DFT results

Calculations on cubic Ir-Cu compound IrCu7 (Fm-3m) with HSE06 yield a calculated bandgap of 0.00 eV. With r²SCAN+SOC, we obtain for BaPdSiGe2 (I4mm) (+3% biaxial strain in the (100) plane) a calculated bandgap of 0.00 eV. Calculations on orthorhombic ordered WSi1.75Ge0.25 (Imm2) with BLYP yield a calculated bandgap of 0.00 eV. With GGA-PBEsol, we obtain for monoclinic ordered In1.5Al0.5NP (Cm) a calculated bandgap of 0.00 eV. With B1WC, we obtain for Ba2InBiO6 (Fm-3m) a calculated bandgap of 1.05 eV. With LDA, we obtain for SrCaO2 (R-3m) (-4.5% biaxial strain in the (11-20) plane) a calculated bandgap of 3.02 eV. Calculations on monoclinic ordered InGa0.5Al0.5Sb0.5As2.5 (Cm) with GLLB-SC yield a calculated bandgap of 0.66 eV. Calculations on hexagonal potassium sodium sulfide (KNaS) (P63/mmc) with LDA (remark: doubtful: it relaxed to a cell whose proportions differ from the given one's by over 8%) yield a calculated bandgap of 2.33 eV. With TASK, we obtain for MgZnO2 (R3m) (-4.5% uniaxial strain along [11-20]) a calculated bandgap of 3.19 eV. Experimentally, MgZnO2 (alloy, P63mc) has a band gap of 4.5 eV (film). With HSE12s, we obtain for orthorhombic ZnSnAsSb (I212121) a calculated bandgap of 0.32 eV. Calculations on monoclinic ordered Pb2SnSTe1.5Se0.5 (C2) with HSE06 yield a calculated bandgap of 0.60 eV. With HSE12s, we obtain for BeMg3Se2Te2 (Pmm2) a calculated bandgap of 2.88 eV. With HSE06, we obtain for Sc3SnTe2 (Immm) a calculated bandgap of 0.00 eV. With r²SCAN+D3(BJ), we obtain for orthorhombic sulfur dioxide (SO2) (P212121) (+4.5% shear strain between [001] and [010]) a calculated bandgap of 2.90 eV. Calculations on monoclinic carbon dioxide (CO2) (C2) with HISS yield a calculated bandgap of 11.32 eV. With DD-PBE0, we obtain for rhombohedral Sc2ZnGeO6 (R3) (+5.4% shear strain between [11-20] and [1-100]) a calculated bandgap of 5.79 eV.